First-principles data

RPA on RPBE's orbitals, for r²SCAN's lowest face predicts that Sr2Zn2Al (Immm) has an E_surf (RPA) of 0.65 J/m².
r2SCAN predicts that CeScSi-type GdTiGe has a crystal density of 7.15 g/cm³, an E_hull (compound itself excluded from the hull) of -71 meV/atom, a cohesive energy (E_coh) of 4.99 eV/atom and a D(E_F) of 0.32 per eV per atom.
r2SCAN predicts that the (111) surface of Sr4Ti5Si4O22 (C2/m) has a specific surface energy of 1.18 J/m².
r²SCAN+rVV10 predicts that orthorhombic LaGaO3 (Pnma) has an enthalpy of formation of -3.04 eV/atom.
r2SCAN predicts that Sc2Ni2In (P4/mbm) has an average formation energy E_f for a vacancy set of 1.22 eV.
r2SCAN predicts that RbAlF4 (Pmmn) has an enthalpy of formation of -3.65 eV/atom.
G0W0 with the Bethe-Salpeter equation (from r²SCAN) predicts that Hf3SiO8 (I-42m) (remark: estimated for the indirect exciton, with the direct one at 6.23 eV) has a theoretical optical gap E_opt from G_0W_0 plus the Bethe-Salpeter equation of 5.97 eV.
r2SCAN predicts that Ti2AuBe2 (P4/mbm) has an average volume per atom of 13.2 Å³/atom.
r²SCAN+U gives Sr2CaWO6 (P21/c) an elastic shear modulus of 65 GPa and a Young's modulus E of 167 GPa.
r2SCAN predicts that the (010) surface of Li4Sn3Se8 (C2/m) has a specific surface energy of 0.25 J/m².
r²SCAN+U+rVV10 gives Cu5O2(PO4)2 (P-1) an elastic shear modulus of 48 GPa and a Young's modulus E of 123 GPa.
r2SCAN gives the (1 2 0) surface of Zr5Si4 (Pnma) a specific surface energy of 1.91 J/m².
As measured, Cd0.25Zn0.75Se (alloy, F-43m) has a band gap of 2.46 eV (film, 15 K, photoluminescence). HSE06 gives ordered Cd0.25Zn0.75Se (P-43m) a theoretical minimum direct energy gap of 2.16 eV and a theoretical band gap in the presence of spin-orbit coupling of 2.02 eV.
r²SCAN, with the LDA for the positron gives ScNbN2 (P63/mmc) a lifetime of delocalized positrons in the perfect lattice of 111 ps.
r2SCAN predicts that ScAl3 (P63/mmc) (elements: metals) has a minimum swap energy ΔE_swap over pairs of unlike atoms of 2.28 eV.
r2SCAN predicts that the (10-10) surface of Nb5Ge3C (P63/mcm) has a specific surface energy of 2.11 J/m².
r2SCAN predicts that the (1 2 1) surface of KAu3Sn3 (Pmmn) has a DFT-r2SCAN COOH adsorption energy of -0.84 eV, a DFT-r2SCAN HCOO adsorption energy of -1.77 eV and an E_ads(COOH) − E_ads(HCOO) (r2SCAN) of 0.927 eV.
r2SCAN gives Sc6Hf30N24F (P1) (spin polarization neglected) an average volume per atom of 13.7 Å³/atom.
r2SCAN gives half-Heusler YAuSn (F-43m) an elastic shear modulus of 46 GPa and a Young's modulus E of 117 GPa.
r2SCAN gives the (001) surface of MnIr5 (P2/m) a specific surface energy of 2.13 J/m².
r2SCAN gives Gd11ScAl20O48 (F222) an enthalpy of formation of -3.51 eV/atom.
r²SCAN+rVV10 predicts that the (1 0 0) surface of NaGeSbO5 (C2/c) (remark: about 0.8 eV more on a face of like energy) has a semilocal IP of 7.63 eV and a semi-local DFT electron affinity (EA) of 4.54 eV.
r2SCAN gives Y7MoNi8Bi8 (F-43m) an incompressibility of 86 GPa.
Measurements on ZrMo2 (Fd-3m) find a shear modulus of 66.1 GPa (C15 Laves, polycrystal, sample with 5% Mo, corrected for porosity, ultrasonic pulse-echo). r2SCAN gives C15 ZrMo2 (Fd-3m) an elastic shear modulus of 61 GPa and a Young's modulus E of 166 GPa.
r2SCAN predicts that the (0 0 1) surface of ScTiO (P4/nmm) has an adsorption energy of the undissociated NH3 molecule with the r²SCAN meta-GGA of -0.69 eV.
When NaAgF4 (I4/mcm) is measured, the density is 4.23 g/cm³ (KBrF4 type, powder, X-ray density). r²SCAN+rVV10 predicts that NaAgF4 (I4/mcm) has a crystal density of 4.46 g/cm³, an E_hull (compound itself excluded from the hull) of -96 meV/atom and a cohesive energy (E_coh) of 3.22 eV/atom.
r²SCAN+rVV10 predicts that LaSbO4 (P21/c) has an incompressibility of 114 GPa.
r2SCAN gives ScGaN2 (Pmc21) an average volume per atom of 12.8 Å³/atom.
r2SCAN predicts that the (11-21) surface of Ti2P (P-62m) has an adsorption energy of the undissociated H2O molecule with the r²SCAN meta-GGA of -1.41 eV.
r2SCAN predicts that the (4 1 1) surface of V7Pt (Im-3m) has a specific surface energy of 3.05 J/m².
r2SCAN predicts that ordered TbTe0.5S0.5 (R3m) has a crystal density of 7.90 g/cm³, an E_hull (compound itself excluded from the hull) of -14 meV/atom and a D(E_F) of 0.08 per eV per atom.
HSE06 gives BiScO4 (I41md) a theoretical minimum direct energy gap of 1.40 eV and a theoretical band gap in the presence of spin-orbit coupling of 1.44 eV.